Rn [Im-3m, cubic], at 1.5 GPa / B1WC / computed lowest direct bandgap: 5.718 eV
SnTeS4 [P-1], -1% biaxial strain in the (100) plane / HSE06+D3(BJ) / computed lowest direct bandgap: 1.454 eV
C14H18Br2At2N2 [P-1], -1.5% uniaxial strain along [100] / hybrid DFT (HSE06) / computed lowest direct bandgap: 3.556 eV
InCs2Br4Cl [I4mm, tetragonal] / hybrid DFT (HSE06) / computed lowest direct bandgap: 3.929 eV
Sr4SeTe3 [Cmmm], -2.4% uniaxial strain along [100] / PBEsol+D3 / computed lowest direct bandgap: 1.631 eV
MoSiGe [P3212, trigonal], -1.5% (11-20) biaxial strain / DFT (r2SCAN) (remark: doubtful: the gap is so narrow that the bands may be crossed or inverted) / computed lowest direct bandgap: 0.485 eV
elpasolite ScNaCs2Cl6, -2% (001) biaxial strain / hybrid DFT (HSE06) / computed lowest direct bandgap: 5.532 eV / strain energy: 3.333 meV per atom / mean in-plane stress σ∥ (positive = tensile): -0.953 GPa
ZnLiNaTe2 [P3m1, trigonal], under biaxial strain of +3% in the (0001) plane, other dimensions fixed / ωB97X / computed lowest direct bandgap: 5.579 eV
Ta2O5 [Cmmm], +5.4% shear strain between [001] and [100] / hybrid DFT (HSE06) / computed lowest direct bandgap: 4.162 eV / strain energy: 8.537 meV per atom / shear stress τ: 3.691 GPa; vs measured: unstrained Ta2O5 (Amm2): band gap 4.0 eV (powder, diffuse reflectance)
CdCu2SiSe2Te2 [C2, monoclinic] / HSE12 / computed lowest direct bandgap: 1.632 eV / median optical transition energy E_med: 5.182 eV
ordered Ge0.125Si0.875 [Cm, monoclinic], under biaxial strain of +1.6% in the (010) plane, other dimensions fixed / HSE06@PBE / computed lowest direct bandgap: 1.452 eV
Ga2Cu2SiGeSe8 [C2, monoclinic] / hybrid DFT (HSE06) / computed lowest direct bandgap: 2.146 eV
Rb2Se5 [C2/m, monoclinic], constrained to the K2Se5 lattice / B1WC / computed lowest direct bandgap: 1.858 eV
rhombohedral BiFeO3 [R3c], +1% biaxial strain in the (11-20) plane / HISS / computed lowest direct bandgap: 4.319 eV / maximum atom-resolved spin moment: 4.144 μB; vs measured: unstrained BiFeO3 (perovskite, R3c): ordered moment 3.7 μB (for Fe, neutron diffraction)
Si3P4 [P-43m], on the lattice of Si3As4 / HSE06+D3(BJ) / computed lowest direct bandgap: 1.479 eV
C5H4Br2OS2 [C2/c, monoclinic], at 3 GPa / evGW0@r2SCAN / computed lowest direct bandgap: 4.121 eV
In3ScO6 [R-3] / DFT (PBEsol) / computed lowest direct bandgap: 2.108 eV
InSiGe2C3N [Pm], on the lattice of GaSiGe2C3N / hybrid DFT (HSE06) / computed lowest direct bandgap: 3.836 eV / harmonic average of the effective mass of holes over crystal directions: 0.560 mₑ
Pb4Mg3S3Se4 [R3m, rhombohedral], +3.38% shear deformation between [11-20] and [0001] / hybrid DFT (HSE06) / computed lowest direct bandgap: 1.379 eV
Sn2PtTiS8 [P2/m, monoclinic] / HSE06+D3(BJ) / computed lowest direct bandgap: 1.297 eV
Al2AuCuSe4 [I-4, tetragonal], at 1 GPa / hybrid DFT (HSE06) / computed lowest direct bandgap: 1.834 eV
GaAl4PAs4 [R3m], on the lattice of InAl4PAs4 / DFT (r2SCAN) / computed lowest direct bandgap: 1.610 eV
Sn2H2Cl4 [P21/c, monoclinic], at 2 GPa / DD-RSH-CAM / computed lowest direct bandgap: 5.326 eV
BiAs2ScSe2Te4 [Pm] / hybrid DFT (HSE06) / computed lowest direct bandgap: 0.771 eV